Computed values

## NiAs-type NiSb
DFT (PBE) results
volume: 17.6 A^3/atom
lab value: volume = 17.22 Å³/atom (diffraction)

## wurtzite AlAs, neutral arsenic vacancy defect (Vac_As), 36-atom supercell
DFT (PBE) results
remark: doubtful
M_tot per cell: 0.248 μB
maximum site-projected spin moment: 0.014 μB

## NiAs-type NiBi
DFT (PBEsol) results
electronic density of states near the Fermi level (within about 0.4 eV): 0.604 states/eV per atom

## HfTiGe2Si2 [F222], (110) surface, 6.5 Å film
DFT (PBEsol) results
surface energy γ: 1.83 J m⁻²

## Cu₅NiO₈ [R3̄m]
SevenNet-0 (machine-learned potential) results
bulk modulus B0: 143 GPa

## zinc-blende AlSb, (110) face, 6.5 Å slab
DFT (PBE) results
remark: doubtful: it includes the strain energy of another functional's geometry
surface energy γ: 0.57 J m⁻²

## CuPt-ordered Ga₀.₅Al₀.₅As, (112̄0) face, 8.0 Å slab
DFT (PBE) results
conduction band minimum below the vacuum level: 4.00 eV

## HfGe₂ [Cmcm], (001) face, 9.4 Å slab
vdW-DF results
electron work function: 4.08 eV